Computed values

Ga$_2$ScY$_3$Se$_6$ in Cm ((100)-plane biaxial strain: +1.6%) was studied in HISS, where its calculated energy band gap equals 0.00 eV.

Within r²SCAN, Pd12AuSn3 in P4/mmm (-2% uniaxial strain along [001]) is found to have a N(E) within ~0.4 eV of E$_F$ of 0.660 states/eV per atom, an E$_{strain}$ of 1.689 meV/atom and a σ (uniaxial, tension positive) of -1.631 GPa.

Within rigid-ion Morse (force field), SiO$_2$ in C2/m is found to have a mean atomic volume of 19.5 Å^3/atom. In the lab, it shows a volume of 19.54 Å³/atom (240 K, diffraction).

Ir$_2$MnTa in Pmmm ((001)-plane biaxial strain: +1.5%) was studied in PBEsol (remark: not the ground state), where its longest Mn bond length in the first coordination shell equals 2.746 angstrom and its lattice strain Δd/d$_0$ of the (001) planes equals -1.556 %.

Al$_4$IrCeSi$_2$ in P4/mmm was studied in PBEsol, where its spin polarisation of the electronic states near the Fermi level equals 24.00 % and its highest spin moment of any atom equals 0.151 μ_B. Experiment gives it an ordered moment of 1.41 μB (for Ce, at 3.2 K, by neutron diffraction, on a powder).

Within CAM-B3LYP, TiAlNaSe$_4$ in I$\bar{4}$ is found to have an absorption edge at α = 10 μm⁻¹ of 5.617 eV, a reflectance (589 nm) of 11.57 %, an index of refraction n for 589 nm light of 2.031, an extinction coefficient κ (λ = 589 nm) of 0.000, an index of refraction n for 193 nm light of 2.882 and an extinction coefficient κ (λ = 193 nm) of 1.016.

Within PBEsol, BeHg$_3$S$_4$ in Amm2 is found to have a theoretical density of 6.893 g cm⁻³, an average nearest-neighbor distance ⟨d$_{NN}$⟩ of 2.329 angstrom, an a-axis length of 3.940 angstrom, a b lattice parameter of 7.954 angstrom, a unit-cell parameter c of 11.36 angstrom and an average nearest-neighbor distance at the 4-coordinate Be site of 2.207 angstrom.

MnO$_2$ in Pnnm was studied in PBEsol, where its N(E) within ~0.2 eV of E$_F$ equals 0.241 states/eV per atom and its highest spin moment of any atom equals 2.423 μ_B. When MnO2 (P42/mnm) is measured, the ordered moment is 2.34 μB (for Mn).